DFT results

| Compound | Space group | System | Functional | Result | expt. |
|---|---|---|---|---|---|
| Sn6GeO8 | P63mc | - | r2SCAN | lattice constant a 7.451 Å; lattice constant c 12.07 Å | - |
| TiNi martensite | - | - | PBEsol | lattice constant a 2.883 Å; lattice constant b 3.969 Å; lattice constant c 4.858 Å; density 6.659 g/cm³; mean distance to the nearest neighbour 2.511 Å; β of the conventional cell 107.1 ° | a = 2.884, b = 4.11, c = 4.665 Å (10 K, powder neutron diffraction, on the paper's own axes), density = 6.45 g/cm³ (martensite, typical value for wire) |
| ZrPdAl5 | P4/mmm | Ni substituting for Al (11-fold site), 1 in 20 | r2SCAN | lattice constant a 4.198 Å; lattice constant c 6.724 Å; mean distance from the doped site to its 11 nearest neighbours 2.758 Å; change in volume per atom -1.143 % | - |
| SnMgK2Te4 | I-42m | - | r2SCAN | lattice constant a 8.735 Å; lattice constant c 7.321 Å; density 4.350 g/cm³; mean distance to the nearest neighbour 3.007 Å; mean distance from K to its 10 nearest neighbours 3.704 Å | - |
| MgB4 | Pnma | B-site Cd (CdB) (4-fold site), 1 out of 32 | r2SCAN | lattice constant a 5.665 Å; lattice constant b 4.433 Å; lattice constant c 7.545 Å; mean distance from the doped site to its 4 nearest neighbours 2.163 Å; change in volume per atom 6.562 % | - |
| TaZrSeTe3 | P3m1 | - | r2SCAN+D3(BJ) | lattice constant a 3.786 Å; lattice constant c 13.32 Å | - |
| La2Ni4AuSb3 | P-4m2 | Hg substituting for Au, 1 in 4 | r2SCAN | lattice constant a 4.458 Å; lattice constant c 9.982 Å; mean distance from the doped site to its 4 nearest neighbours 2.559 Å; change in volume per atom 0.422 % | - |
| AlCo4Mn2Ge | R-3m | Mn-site Fe (FeMn), 1 out of 8 | PBEsol | lattice constant a 3.988 Å; lattice constant c 19.54 Å; mean distance from the doped site to its 8 nearest neighbours 2.426 Å; change in volume per atom 0.038 % | - |
| Ga4In4P3As5 | P3m1 | P-site S (SP) (next to 3 Ga and 1 In), 1 out of 9 | r2SCAN | lattice constant a 4.113 Å; lattice constant c 27.02 Å; mean distance from the doped site to its 4 nearest neighbours 2.601 Å; change in volume per atom 0.647 % | - |
| PdAu4InSn2 | Pm | Sb substituting for Sn (next to 6 Au, 2 In and 2 Pd), 1 in 8 | PBEsol | lattice constant a 5.387 Å; lattice constant b 4.961 Å; lattice constant c 5.972 Å; change in volume per atom 2.820 % | - |
| CrV3Zr2 | R-3m | Zr-site Hf (Hf_Zr), 1 out of 8 | r2SCAN | lattice constant a 5.336 Å; lattice constant c 11.72 Å; mean distance from the doped site to its 16 nearest neighbours 3.046 Å; change in volume per atom -0.275 % | - |
| Cd2HgSSe2 | I-4m2 | - | HSE06 | lattice constant a 4.298 Å; lattice constant c 18.20 Å; density 6.079 g/cm³; mean distance to the nearest neighbour 2.615 Å; shortest distance between two atoms 2.573 Å | - |
| monoclinic WO3 | P21/c | W-site Mg (MgW) (site 1 of 2), 1 out of 8 | PBEsol | lattice constant a 7.660 Å; lattice constant b 7.673 Å; lattice constant c 10.85 Å; mean distance from the doped site to its 6 nearest neighbours 2.008 Å; change in volume per atom 2.874 % | - |
| PtCoFe2 | P-6m2 | - | PBEsol | lattice constant a 2.638 Å; lattice constant c 8.189 Å | - |
| Pd4MgSr2Si3 | P-4m2 | Si-site Pb (PbSi) (4-fold site), 1 out of 12 | r2SCAN | lattice constant a 4.346 Å; lattice constant c 10.35 Å; mean distance from the doped site to its 4 nearest neighbours 2.852 Å; change in volume per atom 2.026 % | - |
| Bi2Fe | I4/mcm | - | PBEsol | lattice constant a 6.892 Å; lattice constant c 5.606 Å; density 11.82 g/cm³; mean distance to the nearest neighbour 2.889 Å; shortest distance between two atoms 2.803 Å | - |